Simulation summary

## Al₃Co₃TaTi (Pmm2), at 1.5 GPa
PBEsol results
a: 3.607 angstrom
lattice constant b: 3.788 angstrom
lattice constant c: 7.691 angstrom
mass density: 7.689 g/cm³
mean distance to the closest neighbouring atom: 2.552 angstrom
d_min(Ta–first shell): 2.625 angstrom

## Hf₃Se₇TaTe (P3m1)
rVV10 results
a: 3.752 angstrom
lattice constant c: 25.20 angstrom
mass density: 7.549 g/cm³
mean distance to the closest neighbouring atom: 2.705 angstrom
d_min(Se–first shell): 2.670 angstrom
maximum first-shell bond length around selenium: 2.699 angstrom

## Cu₃MoTi₂ (P3m1), at 15 GPa
PBEsol results
a: 2.580 angstrom
lattice constant c: 13.12 angstrom
mass density: 8.390 g/cm³
mean distance to the closest neighbouring atom: 2.545 angstrom
Mo-site bond length averaged over the 12 nearest neighbours: 2.661 angstrom

## GeHfO₈Si₂ (I4̄m2), +1% biaxial strain in the (110) plane
PBEsol results
a: 6.356 angstrom
lattice constant c: 6.054 angstrom
mass density: 5.912 g/cm³
mean distance to the closest neighbouring atom: 1.703 angstrom
d_min(O–first shell): 1.624 angstrom
maximum first-shell bond length around oxygen: 1.657 angstrom

## tetragonal BaO₃Ti
r2SCAN results
a: 3.973 angstrom
lattice constant c: 4.110 angstrom
mass density: 5.969 g/cm³
mean distance to the closest neighbouring atom: 2.085 angstrom
maximum first-shell bond length around oxygen: 1.993 angstrom
experimental value: a = 3.994, c = 4.022 Å (tetragonal, polycrystal, X-ray diffraction), density = 5.9988 g/cm³ (tetragonal, single crystal, 298 K)

## AsIMg₂ (R3m), +1.5% uniaxial strain along [11-20]
PBEsol results
a: 4.408 angstrom
lattice constant c: 22.09 angstrom
mass density: 3.318 g/cm³
mean distance to the closest neighbouring atom: 2.609 angstrom
d_min(I–first shell): 2.937 angstrom
maximum first-shell bond length around iodine: 3.300 angstrom

## As₂NbSc (P6̄m2), at 2.5 GPa
PBEsol results
a: 3.624 angstrom
lattice constant c: 12.79 angstrom
mass density: 6.568 g/cm³
mean distance to the closest neighbouring atom: 2.609 angstrom
d_min(Sc–first shell): 2.617 angstrom
maximum first-shell bond length around scandium: 2.685 angstrom

## Al₂CoNi (Cmcm), +1% biaxial strain in the (001) plane
PBE results
a: 5.749 angstrom
lattice constant b: 8.260 angstrom
lattice constant c: 4.062 angstrom
mass density: 5.909 g/cm³
mean distance to the closest neighbouring atom: 2.485 angstrom
d_min(Al–first shell): 2.484 angstrom

## Hf₃S₄Se₄Ti (P3m1)
PBE+D3(BJ) results
a: 3.615 angstrom
lattice constant c: 23.48 angstrom
mass density: 6.422 g/cm³
mean distance to the closest neighbouring atom: 2.553 angstrom

## cubic KO₃Ta
PBEsol results
a: 3.990 angstrom
mass density: 7.006 g/cm³
mean distance to the closest neighbouring atom: 2.160 angstrom
d_min(O–first shell): 1.995 angstrom
maximum first-shell bond length around oxygen: 1.995 angstrom
experimental value: a = 3.989 Å (cubic perovskite), density = 7.022 g/cm³ (cubic perovskite, calculated from crystal structure)

## Ge₂SSn₂Te₃ (Cm), -2% biaxial strain in the (010) plane
PBE results
a: 7.541 angstrom
lattice constant b: 4.320 angstrom
lattice constant c: 14.00 angstrom
mass density: 5.934 g/cm³
mean distance to the closest neighbouring atom: 2.817 angstrom
d_min(Sn–first shell): 2.744 angstrom

## GeIn₂O₇Si (Cm), -0.75% biaxial strain in the (001) plane
PBEsol results
a: 6.550 angstrom
lattice constant b: 8.705 angstrom
lattice constant c: 4.878 angstrom
mass density: 5.391 g/cm³
mean distance to the closest neighbouring atom: 1.762 angstrom
d_min(In–first shell): 2.087 angstrom

## In₄P₃Sb (P4̄3m)
r2SCAN results
a: 6.069 angstrom
mass density: 5.008 g/cm³
mean distance to the closest neighbouring atom: 2.610 angstrom
d_min(In–first shell): 2.589 angstrom
maximum first-shell bond length around indium: 2.751 angstrom

## Te₂W (Pnma)
rVV10 results
a: 6.371 angstrom
lattice constant b: 3.569 angstrom
lattice constant c: 14.28 angstrom
mass density: 8.982 g/cm³
mean distance to the closest neighbouring atom: 2.791 angstrom
experimental value: Te2W (orthorhombic, Pmn21): density = 9.43 g/cm³ (298 K)

## AlN₂Sc (Pna2₁), -0.75% biaxial strain in the (100) plane
PBEsol results
a: 5.857 angstrom
lattice constant b: 6.798 angstrom
mass density: 3.508 g/cm³
mean distance to the closest neighbouring atom: 1.928 angstrom
d_min(N–first shell): 1.870 angstrom
maximum first-shell bond length around nitrogen: 2.163 angstrom

## InN₂Sc (C2/m), +1.5% biaxial strain in the (001) plane
r2SCAN results
a: 17.07 angstrom
lattice constant b: 3.295 angstrom
lattice constant c: 5.578 angstrom
mass density: 6.331 g/cm³
mean distance to the closest neighbouring atom: 2.272 angstrom
d_min(In–first shell): 2.275 angstrom

## MgCdZn2Te4 (Cm), +1.5% biaxial strain in the (001) plane
r2SCAN results
a: 14.99 angstrom
lattice constant b: 4.510 angstrom
lattice constant c: 7.672 angstrom
mass density: 5.069 g/cm³
mean distance to the closest neighbouring atom: 2.704 angstrom
d_min(Zn–first shell): 2.650 angstrom

## AlGa₃In₂Sb₆ (Pmm2)
PBEsol results
a: 4.423 angstrom
lattice constant b: 13.30 angstrom
lattice constant c: 6.259 angstrom
mass density: 5.396 g/cm³
mean distance to the closest neighbouring atom: 2.686 angstrom
d_min(In–first shell): 2.793 angstrom

## Ba₄O₁₀PtTi₂ (Cmce), +2% uniaxial strain along [010]
PBEsol results
a: 5.715 angstrom
lattice constant b: 13.53 angstrom
lattice constant c: 12.95 angstrom
mass density: 6.636 g/cm³
mean distance to the closest neighbouring atom: 2.115 angstrom
d_min(O–first shell): 1.786 angstrom
experimental value: Ba4O10PtTi2 (Cmce): a = 5.77, b = 13.33, c = 13.09 Å (on the paper's own axes)

## Ge₂O₈SiSn (Immm), +4.5% uniaxial strain along [001]
PBEsol results
a: 5.778 angstrom
lattice constant b: 6.294 angstrom
lattice constant c: 6.675 angstrom
mass density: 5.747 g/cm³
mean distance to the closest neighbouring atom: 1.849 angstrom
d_min(Si–first shell): 1.750 angstrom

## GaIn₃P₄ (Cm)
r2SCAN results
a: 15.18 angstrom
lattice constant b: 4.083 angstrom
lattice constant c: 7.080 angstrom
mass density: 4.596 g/cm³
mean distance to the closest neighbouring atom: 2.461 angstrom
lattice parameter β (conventional cell): 117.6 °

## NdLiOS (P4/nmm)
PBEsol results
a: 3.866 angstrom
lattice constant c: 8.541 angstrom
mass density: 5.183 g/cm³
mean distance to the closest neighbouring atom: 2.347 angstrom

## cubic CdTe, +0.5% uniaxial strain along [111]
PBEsol results
a: 6.498 angstrom
mass density: 5.812 g/cm³
mean distance to the closest neighbouring atom: 2.813 angstrom
d_min(Cd–first shell): 2.813 angstrom
maximum first-shell bond length around cadmium: 2.816 angstrom
average lateral strain: -0.145 %
experimental value: unstrained CdTe (cubic, F-43m): density = 5.85 g/cm³; unstrained CdTe (zinc blende, F-43m): a = 6.482 Å

## monoclinic BaBiO₃ (C2/m), +1.5% biaxial strain in the (001) plane
r2SCAN results
a: 10.81 angstrom
lattice constant b: 6.249 angstrom
lattice constant c: 6.192 angstrom
mass density: 7.752 g/cm³
mean distance to the closest neighbouring atom: 2.268 angstrom
d_min(Bi–first shell): 2.139 angstrom
experimental value: BaBiO3 (monoclinic distorted perovskite, C2/m): a = 6.182, b = 6.136, c = 8.663 Å (ceramic, 300 K, X-ray powder diffraction, on the paper's own axes); unstrained BaBiO3 (orthorhombic): density = 7.88 g/cm³